r²SCAN run on CoSc6Te2 [P-62m, #189] finished: lattice constant a = 7.715 Å, c-axis lattice parameter = 3.768 Å; vs experimental value: a = 7.718 Å (polycrystal, 295 K, powder X-ray diffraction)
r²SCAN run on Y6GaSn2 [P-62m] finished: lattice constant a = 8.263 Å, c-axis lattice parameter = 4.321 Å, crystallographic density Dx = 5.462 g/cc, mean nearest-neighbour (NN) spacing = 3.131 Å, minimum atomic pair distance r_min = 3.025 Å
r²SCAN run on LiCd2GaS4 [I-42m] finished: lattice constant a = 5.750 Å, c-axis lattice parameter = 11.01 Å
r²SCAN run on Ti3Zr2C5 [Immm, #71] finished: lattice constant a = 3.171 Å, b-axis length = 4.514 Å, c-axis lattice parameter = 15.87 Å
r²SCAN run on Ta2SrBa3O9 [P-3m1, #164], substitutional Re impurity at the Ta site (ReTa), 1 in 4 finished: lattice constant a = 5.950 Å, c-axis lattice parameter = 7.524 Å, average distance from the dopant site to its 6 nearest neighbors = 1.982 Å, volume change per atom = -1.022 %
r²SCAN run on SrLiP [P-6m2, #187], substitutional Bi impurity at the Sr site (BiSr), 1 in 8 finished: lattice constant a = 4.262 Å, c-axis lattice parameter = 4.237 Å, volume change per atom = -0.619 %
r²SCAN run on Ga3InPAs3 [Pmm2, #25], substitutional Be impurity at the Ga site (BeGa) (next to 3 As and 1 P), 1 in 12 finished: lattice constant a = 4.020 Å, b-axis length = 8.027 Å, c-axis lattice parameter = 5.709 Å, average distance from the dopant site to its 4 nearest neighbors = 2.278 Å, volume change per atom = -1.777 %
r²SCAN run on PdAgF6 [P-1] finished: lattice constant a = 4.984 Å, b-axis length = 5.021 Å, c-axis lattice parameter = 10.11 Å; vs experimental value: a = 5.023, b = 5.085, c = 9.976 Å (powder, on the paper's own axes)
r²SCAN run on CuCdZn2O4 [P3m1], F substituting for O (next to 3 Cd and 1 Cu), 25% F finished: lattice constant a = 3.269 Å, c-axis lattice parameter = 11.44 Å, average distance from the dopant site to its 4 nearest neighbors = 2.299 Å, volume change per atom = 3.503 %
r²SCAN run on AlAgAu2Te4 [I-42m, #121], substitutional Bi impurity at the Au site (BiAu), 1 in 8 finished: lattice constant a = 6.291 Å, c-axis lattice parameter = 12.58 Å, average distance from the dopant site to its 4 nearest neighbors = 2.999 Å, volume change per atom = 2.697 %
GGA-PBEsol run on SnW2S4Se2, ultrathin sheet finished: lattice constant a = 3.306 Å, b-axis length = 17.83 Å, geometric thickness (center to center of the outermost atoms) = 3.452 Å
r²SCAN run on La6CN2O3 [C2/m, #12] finished: lattice constant a = 16.20 Å, b-axis length = 3.735 Å, c-axis lattice parameter = 7.431 Å, lattice angle β of the conventional cell = 103.1 degrees
GGA-PBEsol run on C15 YbFe2 [Fd-3m], Zn substituting for Fe, 1 in 16 finished: lattice constant a = 7.016 Å, average distance from the dopant site to its 6 nearest neighbors = 2.564 Å, volume change per atom = 1.617 %
r²SCAN run on Cu8Ir [I4/mmm, #139] finished: lattice constant a = 7.636 Å, c-axis lattice parameter = 3.663 Å
GGA-PBEsol run on lithium orthogermanate [Cmcm, #63] finished: lattice constant a = 7.782 Å, b-axis length = 7.328 Å, c-axis lattice parameter = 6.045 Å, crystallographic density Dx = 3.167 g/cc, mean nearest-neighbour (NN) spacing = 1.845 Å, Ge–neighbour distance averaged over the 4 closest atoms = 1.775 Å; vs experimental value: a = 7.772 Å (polycrystal, powder X-ray Rietveld refinement, on the paper's own axes)
r²SCAN run on NbTa3P4 [Imm2, #44] finished: lattice constant a = 3.320 Å, b-axis length = 13.27 Å, c-axis lattice parameter = 5.751 Å, crystallographic density Dx = 9.953 g/cc, mean nearest-neighbour (NN) spacing = 2.533 Å, minimum atomic pair distance r_min = 2.532 Å
GGA-PBEsol run on copper niobate, (100) thin film, about 11 Å thick (on the ordered crystal's own axes) (remark: not the ground state) finished: lattice constant a = 5.143 Å, b-axis length = 6.426 Å, mean nearest-neighbour (NN) spacing = 1.856 Å, geometric thickness (center to center of the outermost atoms) = 9.472 Å
r²SCAN run on TiBaAs2O8 [C2/m, #12] finished: lattice constant a = 8.373 Å, b-axis length = 5.444 Å, c-axis lattice parameter = 7.820 Å
HSE run on MoBi6O12 [R-3, #148] finished: lattice constant a = 10.47 Å, c-axis lattice parameter = 9.340 Å
r²SCAN run on Pb2BaF5I [P4/nmm, #129], substitutional Sn impurity at the Pb site (SnPb) (4-fold site), 1 in 8 finished: lattice constant a = 6.021 Å, c-axis lattice parameter = 10.04 Å, average distance from the dopant site to its 4 nearest neighbors = 2.237 Å, volume change per atom = -0.624 %
GGA-PBEsol run on BiZnBaSb [I4/mmm, #139] finished: lattice constant a = 4.532 Å, c-axis lattice parameter = 23.24 Å, crystallographic density Dx = 7.423 g/cc, mean nearest-neighbour (NN) spacing = 3.051 Å, minimum atomic pair distance r_min = 2.756 Å
GGA-PBEsol run on SnZn2Zr5 [Fmmm, #69] finished: lattice constant a = 10.14 Å, b-axis length = 10.15 Å, c-axis lattice parameter = 12.57 Å
r²SCAN run on HgMgSe2 [Pmn2_1, #31] finished: lattice constant a = 4.303 Å, b-axis length = 8.539 Å, c-axis lattice parameter = 6.059 Å
HSE run on orthorhombic lanthanum disulfide finished: lattice constant a = 8.154 Å, b-axis length = 16.35 Å, c-axis lattice parameter = 4.152 Å, crystallographic density Dx = 4.873 g/cc, mean nearest-neighbour (NN) spacing = 2.631 Å, minimum atomic pair distance r_min = 2.087 Å; vs experimental value: a = 8.131, b = 16.34, c = 4.142 Å (diffraction, on the paper's own axes); LaS2 (tetragonal): density 4.9 g/cm³